First-principles data

1. diamond-cubic Ge (space group Fd-3m), molybdenum at a substitutional site (MoGe), net spin 2 μB at charge 0 and 1 μB at charge -1: HISS (remark: the spin is unsure) mass-weighted lattice relaxation ΔQ between the 0 and -1 charge states 1.08 amu^½ Å, peak atomic displacement for the 0/-1 charge-state pair 0.04 Å
2. gas-phase ion-pair formation e⁻ + SnH2(NMe2)2 → SnH(NMe2)2⁺ + H⁻ + e⁻: ωB97M-V//ωB97X-D3(BJ) (remark: not checked against measurements) 0 K thermochemical threshold energy 8.54 eV
3. gaseous Ge(SH), name: (sulfanyl)germanium: ωB97M-V//ωB97X-D3(BJ) energy change of the cation on relaxation from the neutral geometry -0.06 eV, anion relaxation energy (E<sub>relaxed</sub> − E<sub>neutral</sub> geometry) -0.17 eV
4. gas-phase dissociative ionization e⁻ + HfCp2(OH)2 → HfCp(OH)2⁺ + Cp + 2 e⁻: ωB97M-V//ωB97X-D3(BJ) (remark: not checked against measurements) 0 K thermochemical threshold energy 9.55 eV
5. reaction Ru(EtCp)(dmpd)* → Ru(cyclo[C(CHCH3)CHCHCHCH])(dmpd)* + H* on Ru(0001) precovered with 5.0 O per nm², 1.59 nm² cell, dmpd: 2,4-dimethylpentadienyl: harmonic transition-state theory on rev-vdW-DF2 (remark: this method missed its lab check on clean surfaces' barriers; the barrier may be too high, as the path starts above the reactants' lowest state; any barrier to entering the layer is left out; may be too fast, as any rise to the separated fragments isn't counted) log10(reaction probability per collision from the gas) at 300 °C, site blocking by the layer ignored 0.0
6. aqueous [Ag(NH3)(H2O)3]⁺, roughly tetrahedral, singlet: ωB97M-V/SMD//B3LYP-D4 with no outer waters highest occupied molecular orbital (HOMO) energy -9.921 eV, E<sub>LUMO</sub> (possibly a diffuse state) 0.398 eV, ΔG<sub>solv</sub> (implicit solvent) -252.0 kJ/mol, dipole moment μ about the centre of mass 3.05 D
7. H-free amorphous silicon oxycarbide with 9 at.% C (Si<sub>42</sub>C<sub>10</sub>O<sub>64</sub> model), one CH4 molecule: r²SCAN on r²SCAN+rVV10 geometries (remark: not checked against measurements; the glass is a bond-switching model) median permeation barrier over 5 cells (highest point on the lowest-barrier path through the glass, relative to the free gas) 1.44 eV, median percolation barrier for diffusion through 5 glass cells, each measured from its deepest site 1.54 eV
8. Li<sub>2</sub>In (space group Cmcm), r2SCAN structure, axes c < a < b: r²SCAN with spin–orbit coupling + Boltzmann transport with a constant relaxation time (remark: the same calculation in r2SCAN missed its lab check on Hall coefficients for a constant mean free path) ordinary Hall coefficient for B ∥ a and ω<sub>cτ</sub> ≪ 1 at 295 K (R<sub>H</sub> < 0 for electrons) 0.849 ×10⁻¹⁰ m³/C, ordinary low-field Hall coefficient R<sub>H</sub> for B ∥ b at 295 K (negative for electrons) 0.324 ×10⁻¹⁰ m³/C, ordinary Hall coefficient R<sub>0</sub> in the low-field limit (T = 295 K, H ∥ c, negative for electrons) 1.78 ×10⁻¹⁰ m³/C, orientationally averaged weak-field ordinary Hall coefficient at 295 K 0.985 ×10⁻¹⁰ m³/C
9. bare cubic TaN(100), distorted, reaction H2 → H* + H* (with one H going to the surface's N), 1.54 nm² cell, gas at 10 Pa: transition-state theory on optB88-vdW//r²SCAN+rVV10 (remark: r2SCAN+rVV10 missed its lab check on barriers; a structure isn't fully relaxed; its electronic state is in doubt; the ideal slab's distortion is peculiar to this cell; the product can fall back, so it assumes a further step that takes 1 s; with estimated vibrations) log₁₀ of the net reaction rate per surface site (s⁻¹) at 150 °C, side reactions ignored -7.2, log₁₀ of the net reaction rate per surface site (s⁻¹) at 250 °C, side reactions ignored -7.9, log₁₀ of the net reaction rate per surface site (s⁻¹) at 350 °C, side reactions ignored -8.3, log₁₀ of the net reaction rate per surface site (s⁻¹) at 450 °C, side reactions ignored -8.6
10. the reaction NH3* + O* → NH2* + OH* on Ni-terminated δ-Ni2Si(100) (axes b < a < c): harmonic transition-state theory on rev-vdW-DF2 (remark: this method missed its lab check on barriers) log10 k<sub>fwd</sub> (s⁻¹ per site, unit coverages) at 200 °C 5.7, log10 k<sub>fwd</sub> (s⁻¹ per site, unit coverages) at 300 °C 6.7, log10 k<sub>fwd</sub> (s⁻¹ per site, unit coverages) at 400 °C 7.4, log10(k<sub>rev</sub>/s⁻¹) at 300 °C, per site at unit coverages 8.0
11. bare CoSi<sub>2</sub>(111) slab whose topmost trilayer is Si–Co–Si, N atom (bonded to N and O) of intact adsorbed N2O, coverage 0.91 per nm²: RPBE ΔSCF on r²SCAN+rVV10 geometries (remark: not checked against measurements; at best metastable, as a reacted form is lower) core-level N 1s binding-energy shift (relative to N bonded to N and O in gaseous N2O, after adding the adsorbate-free surface's work function) -7.64 eV
12. Cu2O(100) with 5.6 bridging OH per nm² (a model of copper's native oxide), reaction Mo(C6H6)2 → Mo(C6H6)* + C6H6, 1.43 nm² cell, gas at 10 Pa: transition-state theory on HSE06-D3(BJ)//r²SCAN+rVV10 (remark: r2SCAN+rVV10 missed its lab check on sticking probabilities; a higher saddle may lie on the way; a lower path may exist; an unconfirmed saddle; its electronic state is in doubt; with estimated vibrations) Arrhenius activation energy of the surface reaction starting from the adsorbed state at 250 °C 1.78 eV, log k (base 10, k in s⁻¹) for the surface reaction from the adsorbed state at 250 °C -3.6
13. gas-phase dissociative ionization e⁻ + TeMe(SiH3) → Te(SiH3)⁺ + CH3 + 2 e⁻: PBE0-D3(BJ)//ωB97X-D3(BJ) (remark: not checked against measurements) 0 K thermochemical threshold energy 10.71 eV
14. amorphous 1:3:6 indium-gallium-zinc oxide, 21 Ga atoms, defect-free, quenched sample 1: HSE06 on r²SCAN geometries (remark: such values missed their lab check; a learned potential made the glass) mean absolute ⁷¹Ga NQCC (C_Q) over all Ga nuclei 19.8 MHz, mean gallium-71 quadrupolar coupling magnitude C_Q for the 18 atoms with 4 oxygen nearest neighbours 20.0 MHz, mean gallium-71 quadrupolar coupling magnitude C_Q for the 3 atoms with 5 oxygen nearest neighbours 18.3 MHz
15. Al<sub>2</sub>O<sub>3</sub>/cation-terminated In<sub>0.5</sub>Ga<sub>0.5</sub>As(001), In atom (bonded to 3 As at 2.68 to 2.75 Å and 1 In at 3.07 Å; 2.1 Å from the defect's centre; 6.8 Å into the In0.5Ga0.5As from the interface) at an As vacancy (charge +1; 7.9 Å into the In0.5Ga0.5As from the interface) in a stack: hybrid DFT (HSE06) (remark: one small model of the interface; the alloy is an ordered stand-in) IAO-derived net atomic charge q(In) in the ground state 0.13 e
16. amorphous 4:2:3 indium-gallium-zinc oxide, O atom (bonded to 2 In and 1 Ga; 3.27 Å from the defect) at an O vacancy holding two H (charge +2; as one H on metal and a hydroxyl; the missing O was bonded to 3 In; nearest metals In at 2.1 Å, In at 2.5 Å, Zn at 2.8 Å, In at 2.9 Å and Zn at 3.4 Å): HSE06 on r²SCAN geometries (remark: such values missed their lab check; a learned potential made the glass) ¹⁷O quadrupolar coupling constant C_Q 5.51 MHz
17. wurtzite-phase bulk AlN, stress-free: PBEsol on r²SCAN+rVV10 geometries (remark: not checked against measurements) optical permittivity normal to (0001) 4.7
18. reactant complex of the gas-phase oxidative addition Ru(cod)(CO)2 + NH3 → RuH(NH2)(cod)(CO)2, singlet; cod: 1,5-cyclooctadiene: r²SCAN-D4//ωB97X-D3(BJ) (remark: not checked against measurements) ΔH(298 K) relative to separated reactants -64.5 kJ/mol
19. ZnInGaO<sub>4</sub> (space group R3m), lithium substitutional on gallium (LiGa): DD-RSH-CAM zero-phonon transition energy for electron capture by the q = 0 defect 2.42 eV, d<sub>FC</sub> (electron capture, initial charge state 0) 1.30 eV, mean phonon energy of the q → q − 1 electron-capture transition with q = 0 54 meV, lower bound on the HR factor for electron capture at charge 0 24.0, classical ΔE<sub>b</sub> for nonradiative electron capture at charge 0 0.24 eV, E<sub>em</sub> (radiative e⁻ capture, initial charge 0) 1.12 eV
20. MnP-type WP (space group Pnma): rev-vdW-DF2 atomic volume 15 Å3/atom; vs lab value: volume = 14.39 Å³/atom (diffraction)
21. Si (space group Fd-3m), ordered alloy formed by replacing 1 out of every 32 Si atoms with B, neutral Si31B cell of symmetry I-43m: DFT (r2SCAN) mean lattice parameter ⟨a⟩ (host-cell basis) 5.389 Å, volume change per B atom relative to the pure host -18.0 Å3
22. HF adsorbed on the fluorinated m-ZrO<sub>2</sub>(-111) surface with a surface F density of 18.0 nm⁻², coverage 0.75 per nm², intact: HSE06-D3//r²SCAN+rVV10 (remark: not checked against measurements; the surface is metastable, as it has a lower form) electronic adsorption energy ΔE<sub>ads</sub>, exothermic negative -0.65 eV
23. SiO2 on Si0.75Ge0.25(001) strained to Si, O atom (bonded to 2 Si at 1.63 to 1.64 Å with an angle of 134°; 4.0 Å from the defect's centre; 2.5 Å into the amorphous SiO2 from the interface) at an O vacancy (charge 0; 5.6 Å into the amorphous SiO2 from the interface) in a stack: r²SCAN ΔSCF on HSE06 geometries (remark: atoms' shifts narrowly missed their lab check; one small model of the interface; the alloy is an ordered stand-in) O 1s CLS vs. mean BE inside defect-free a-SiO<sub>2</sub> -0.06 eV
24. amorphous 10:1:1 indium-gallium-zinc oxide, Zn atom (neighbours O at 2.01, 2.01, 2.02, 2.13 and 2.43 Å; nearest metal Ga at 3.01 Å; 2.42 Å from the defect) at interstitial H (charge +1; as a hydroxyl; nearest metals Zn at 2.4 Å, In at 2.6 Å, Ga at 2.6 Å, In at 2.7 Å and In at 2.8 Å): DFT (r2SCAN) (remark: such values missed their lab check; a learned potential made the glass) ⁶⁷Zn quadrupole coupling C_Q (eQV_zz/h) 13.0 MHz, η (EFG) 0.68